Simulation summary

Ti<sub>3</sub>VO<sub>8</sub> in Immm, No. 71, uniaxial strain ε = -0.5% along [010] / DFT (PBE) / lattice parameter a: 5.901 Å / cell length b: 6.499 Å / unit-cell parameter c: 6.558 Å / ρ: 4.259 g/cm3 / mean distance to the closest neighbouring atom: 1.944 Å / minimum first-shell coordination distance d<sub>min</sub> of O: 1.928 Å
MgGe<sub>2</sub>TiO<sub>5</sub> in P3m1, No. 156, pressurized to 0.5 GPa / rVV10 / lattice parameter a: 3.130 Å / unit-cell parameter c: 14.96 Å / ρ: 3.890 g/cm3 / mean distance to the closest neighbouring atom: 1.991 Å / mean distance d<sub>avg</sub> of the 6 nearest atoms from the Ti site: 2.029 Å
SiGe2N4 in P21/m, at 4 GPa / DFT (PBEsol) / lattice parameter a: 7.823 Å / cell length b: 3.005 Å / unit-cell parameter c: 7.856 Å / ρ: 4.739 g/cm3 / mean distance to the closest neighbouring atom: 1.767 Å / minimum first-shell coordination distance d<sub>min</sub> of N: 1.721 Å
HgTe in P3<sub>2</sub>21, No. 154, uniaxial strain ε = -2.25% along [1-100] / DFT (PBEsol) / lattice parameter a: 4.443 Å / unit-cell parameter c: 10.25 Å / ρ: 9.199 g/cm3 / mean distance to the closest neighbouring atom: 2.746 Å / minimum first-shell coordination distance d<sub>min</sub> of Hg: 2.745 Å / longest Hg–neighbour distance in the first coordination sphere: 3.119 Å; vs measured: unstrained HgTe (coloradoite, F-43m): density 8.07 g/cm³ (natural mineral, specific gravity)
PdNiGeSi in Pmc21, +1% biaxial strain in the (001) plane / DFT (PBE) / lattice parameter a: 3.483 Å / cell length b: 6.125 Å / unit-cell parameter c: 5.452 Å / ρ: 7.591 g/cm3 / mean distance to the closest neighbouring atom: 2.381 Å / minimum first-shell coordination distance d<sub>min</sub> of Ni: 2.363 Å
NbW<sub>2</sub>Mo<sub>2</sub> in Fmmm, No. 69, uniaxial strain ε = +1% along [100] / DFT (PBE) / lattice parameter a: 3.224 Å / cell length b: 4.506 Å / unit-cell parameter c: 22.60 Å / ρ: 13.20 g/cm3 / mean distance to the closest neighbouring atom: 2.745 Å / minimum first-shell coordination distance d<sub>min</sub> of W: 2.739 Å
KBSi<sub>2</sub>O<sub>6</sub> in P2<sub>1</sub>2<sub>1</sub>2<sub>1</sub>, No. 19, uniaxial strain ε = +1.5% along [001] / DFT (r2SCAN) / lattice parameter a: 4.693 Å / cell length b: 9.935 Å / unit-cell parameter c: 10.60 Å / ρ: 2.716 g/cm3 / mean distance to the closest neighbouring atom: 1.651 Å / minimum first-shell coordination distance d<sub>min</sub> of K: 2.693 Å; vs measured: KBSi2O6 (P212121): a = 4.704, b = 9.963, c = 10.435 Å (diffraction, on the paper's own axes)
HfZrSi2O8 in I-4m2, at 3 GPa / DFT (PBEsol) / lattice parameter a: 6.566 Å / unit-cell parameter c: 5.954 Å / ρ: 5.873 g/cm3 / mean distance to the closest neighbouring atom: 1.706 Å / minimum first-shell coordination distance d<sub>min</sub> of O: 1.625 Å / longest O–neighbour distance in the first coordination sphere: 1.625 Å